DFT results

crystal & space group & system & functional & remark & calculated band gap [eV] & lab value \\
\hline
rhombohedral Al$_{4}$C$_{3}$ & - & - & HSE & - & 2.19 & band gap = 3.0 eV (approximate value) \\
tetragonal Cl1 Cs1 I2 Pb1 & P4/mmm & - & PBE+D3(BJ) & - & 1.39 & - \\
PbSnBr4 & C2/m & - & HSE06@PBE & - & 2.84 & - \\
trigonal Al1 B1 P2 & P3m1 & - & HSE06@PBE & - & 1.19 & - \\
Ta3CN2 & Amm2 & - & RPBE & - & 0.00 & - \\
tetragonal ordered In$_{0.5}$Ga$_{0.5}$N & P$\bar{4}$m2 & - & GGA-PBEsol & - & 0.29 & In0.5Ga0.5N (alloy, wurtzite, P63mc): band gap = 1.75 eV (film, 295 K, optical absorption) \\
ZrPtSiGe & Pmn21 & - & r²SCAN & - & 0.00 & - \\
AlB2P3 & Cmc21 & - & r2SCAN+D4 & - & 1.37 & - \\
rhombohedral ordered MgS$_{0.8}$Se$_{0.2}$ & R3m & (11$\bar{2}$0) slab, film thickness 8.1 Å & GGA-PBEsol & - & 3.01 & - \\
Mg2Zn & C2/c & (001) surface, 7.5 Å film & DFT-LDA & - & 0.00 & - \\
chalcopyrite CuAlS2 & I-42d & (110) surface, 9.4 Å film & HSE & - & 2.60 & bulk CuAlS2 (chalcopyrite, I-42d): band gap = 3.49 eV (direct) \\
zircon-type CaCrO$_{4}$ & - & (110) slab, film thickness 7.8 Å & MS2 & doubtful & 2.33 & - \\
tetragonal Cl1 Fe2 P1 & P4mm & sheet, 1-layer & r2SCAN+rVV10 & doubtful & 0.00 & - \\
monoclinic C1 I1 Y1 & C2/m & sheet, 2 layers thick & rev-vdW-DF2 & - & 0.00 & bulk C1 I1 Y1 (C2/m): band gap = 0 eV (a metal, no gap) \\
rhombohedral Na1 S2 Yb1 & R$\bar{3}$m & - & HSEsol & 4f levels left out & 3.25 & band gap = 2.7 eV (optical absorption) \\
monoclinic Al1 Ga3 In1 N6 Sc1 & Cm & - & DFT-LDA & - & 1.76 & - \\
TaOs2Al & Fm-3m & - & GGA-PBE & - & 0.00 & - \\
SbAs & R3m & (11-20) surface, 14.2 Å film & GGA-PBEsol & - & 0.00 & bulk SbAs (R3m): band gap = 0 eV (metallic, no gap) \\
Zr2PtNiSn2 & R3m & - & GGA-PBE & - & 0.67 & - \\
B1 SrTe & - & (110) slab, film thickness 7.0 Å & HSEsol & - & 1.66 & bulk SrTe (Fm-3m): smallest direct gap = 3.6 eV (optical spectroscopy) \\
trigonal As1 Ga3 P2 & P3m1 & (11$\bar{2}$0) slab, film thickness 7.8 Å & HSE06@PBE & - & 1.77 & - \\
2H-GaP & - & - & GLLB-SC & - & 2.27 & GaP (P63mc): band gap = 2.19 eV (nanostructure, film, 10 K, photoluminescence excitation) \\
Pb1 S1 & - & (001) film, about 15 Å thick, with tin in place of the outermost lead & HSE & - & 0.95 & - \\
anti-CdCl2-type Cs$_{2}$O & R$\bar{3}$m & (11$\bar{2}$0) slab, film thickness 18.6 Å & HSE06@PBE & - & 2.09 & Cs2O (R-3m): band gap = 2.0 eV (n-type) \\
hexagonal C1 V1 & P$\bar{6}$m2 & (11$\bar{2}$0) slab, film thickness 9.8 Å & GGA-PBEsol & - & 0.00 & bulk C1 V1 (NaCl type, Fm-3m): band gap = 0 eV (a metal, no gap) \\
2H-GaAs & - & - & GGA-PBE & - & 0.38 & GaAs (F-43m): band gap = 1.35 eV (direct) \\
cubic As4 Si3 & P$\bar{4}$3m & - & r²SCAN & - & 0.68 & - \\
rhombohedral Bi1 Na1 S2 & R$\bar{3}$m & (11$\bar{2}$0) slab, film thickness 6.1 Å & HSE & - & 1.01 & Bi1 Na1 S2 (alloy, Fm-3m): band gap = 1.4 eV (nanostructure, optical absorption) \\
Al1 As1 & - & (110) film, film thickness ~12 Å & HSE06@PBE & - & 1.68 & - \\
trigonal ordered In$_{0.5}$Ga$_{0.5}$S & P3m1 & sheet, 2 layers thick & r²SCAN & - & 1.89 & - \\
rhombohedral As2 In5 N1 P2 & R3m & - & GGA-PBE & - & 0.00 & - \\
tetragonal Al1 Mn2 Zn1 & P4/mmm & (110) slab, film thickness 3.8 Å & revPBE & - & 0.00 & - \\